B1 potassium hydride | PET-OMat-S (machine-learned potential) | arithmetic mean of the Voigt and Reuss shear moduli: 10.41 GPa | isotropic Young's modulus in the Voigt–Reuss–Hill (VRH) scheme: 24.79 GPa | stiffness matrix element C11: 28.06 GPa | stiffness matrix element C12: 6.05 GPa | stiffness matrix element C44: 10.02 GPa | Poisson's ratio (Hill): 0.191
VFeIrNi (space group Pmmm), -1% equibiaxial strain in (001) | PBEsol+SOC (remark: doubtful) | magnetization M: 0.37 μ_B/atom
TaRh2Al5 (space group I4/mmm) | PBEsol | stiffness matrix element C33: 247.7 GPa | stiffness matrix element C44: 103.9 GPa | Poisson's ratio (Hill): 0.247 | speed of sound (longitudinal, polycrystalline): 6.244 km/s | transverse elastic wave velocity in the polycrystal: 3.618 km/s | Debye temperature from elastic wave velocities: 489.2 K
TaWS2Se2 (space group R3m) | optB88-vdW | theoretical electronic band gap: 0.00 eV
Mo2Ni (space group I4/mcm) | PBEsol | volume per atom: 13.7 Å³ per atom
LaCuGe (space group P-6m2), +0.75% equibiaxial strain in (0001) | HSE06 (remark: without LO-TO splitting) | top zone-centre optical mode: 202 1/cm
TlPrS2 (space group R-3m) | MACE-MPA-0 (machine-learned potential) | stiffness matrix element C44: 19.60 GPa | Poisson's ratio (Hill): 0.260 | speed of sound (longitudinal, polycrystalline): 3.364 km/s | transverse elastic wave velocity in the polycrystal: 1.917 km/s | Debye temperature from elastic wave velocities: 206.3 K
Cs3TeO4F (space group I4/mcm) | SevenNet-0 (machine-learned potential) | volume per atom: 25.4 Å³ per atom
Pb2LiCuS2F2 (space group P-4m2), biaxially strained by -3.6% in the (001) plane, cell otherwise fixed | PBEsol (remark: doubtful) | electron effective mass: 0.47 mₑ
La3Al2In4 (space group C2/m) | r2SCAN (remark: without LO-TO splitting) | top zone-centre optical mode: 268 1/cm
MoP (space group I41md) | r2SCAN | crystal density: 7.286 g cm⁻³ | nearest-neighbor distance averaged over all atoms: 2.452 Å | unit-cell parameter a: 3.213 Å | c-axis length: 11.21 Å | average Mo-site bond length (6 nearest neighbors): 2.459 Å; vs observed: MoP (P-6m2): density = 7.34 g/cm³
Nb2Co4Al3 (space group P-3m1) | PBEsol | bulk modulus: 185 GPa
CClN (space group R3m) | LDA | bulk modulus: 15 GPa
6R-tantalum(IV) selenide, -0.5% equibiaxial strain in (0001) | r²SCAN+rVV10 | volume per atom: 21.8 Å³ per atom; vs observed: unstrained TaSe2 (P63/mmc): volume = 21.75 Å³/atom (diffraction)
LiCrTe2 (space group R-3m) | r2SCAN | crystal density: 4.456 g cm⁻³ | nearest-neighbor distance averaged over all atoms: 2.654 Å | unit-cell parameter a: 4.074 Å | c-axis length: 24.44 Å | average Li-site bond length (2 nearest neighbors): 2.617 Å
carbonyl sulphide (space group R3m) | r²SCAN+rVV10 | electron effective mass: 1.54 mₑ
TiNiGe4 (space group F222) | MACE-MPA-0 (machine-learned potential) (remark: without LO-TO splitting) | top zone-centre optical mode: 287 1/cm
InBiSe2 (space group R3m), +1.5% uniaxial strain along [1-100] | LDA | energy relative to the unstrained structure: 0.820 meV/atom | σ_uniaxial (tensile > 0): 0.649 GPa
TlRuCrO6 (space group P312) | HSE06 (remark: doubtful) | theoretical electronic band gap: 0.00 eV
MgPb3SnTe5 (space group R3m) | MACE-MPA-0 (machine-learned potential) | lowest Γ-point phonon frequency excluding acoustic modes (imaginary reported as negative): 29.03 1/cm
La2Pd4Pt2Al (space group C2/m) | r²SCAN+rVV10 | theoretical electronic band gap: 0.00 eV
MnNiGe (space group P63/mmc), ↑↑↓↓ | HSE06 | theoretical electronic band gap: 0.00 eV
Ir4Mg3Si (space group I4/mmm) | r2SCAN | theoretical electronic band gap: 0.00 eV
NaFeAlH6 (space group P312), +0.75% equibiaxial strain in (0001) | WC | hole conductivity effective mass (directional harmonic mean): 6.419 mₑ
Bi3RuFe2O9 (space group C2/m) | HSE06 | theoretical electronic band gap: 0.00 eV
Sr4Al2Ge2AsP (space group Pm) | r2SCAN | photon energy at which the absorption coefficient reaches 10 μm⁻¹: 1.160 eV | real part of the complex refractive index at 193 nm: 1.306 | optical constant k at λ = 193 nm: 1.778
C10H10Cl2N2Pd (space group C2/m) | mBEEF | theoretical electronic band gap: 2.72 eV
SrVMnP2 (space group I-4m2) | HSE06 (remark: doubtful) | magnetization M: 0.40 μ_B/atom
wurtzite mercury(II) sulfide | vdW-DF3-opt1 | arithmetic mean of the Voigt and Reuss shear moduli: 13.19 GPa | isotropic Young's modulus in the Voigt–Reuss–Hill (VRH) scheme: 36.78 GPa | relative energy vs. the P3221 polymorph: 37.74 meV/atom | Poisson's ratio (Hill): 0.394 | speed of sound (longitudinal, polycrystalline): 3.184 km/s | transverse elastic wave velocity in the polycrystal: 1.330 km/s; vs observed: HgS (cinnabar, P3121): longitudinal speed of sound = 2.4 km/s, transverse speed of sound = 1.27 km/s
TeSeO4 (space group Ima2), -3% biaxial strain in the (100) plane | HSE06 | theoretical lowest direct bandgap: 4.098 eV
Cd2Zn3SeSTe3 (space group Cm), Cm configuration, 56% heteroatomic pairs | r2SCAN | crystal density: 5.431 g cm⁻³ | nearest-neighbor distance averaged over all atoms: 2.564 Å | unit-cell parameter a: 35.25 Å | b: 4.288 Å | c-axis length: 7.420 Å | β angle of the conventional unit cell: 94.08 °
MnAs2O6 (space group P-31m), spins parallel | PBE0 | magnetization M: 0.56 μ_B/atom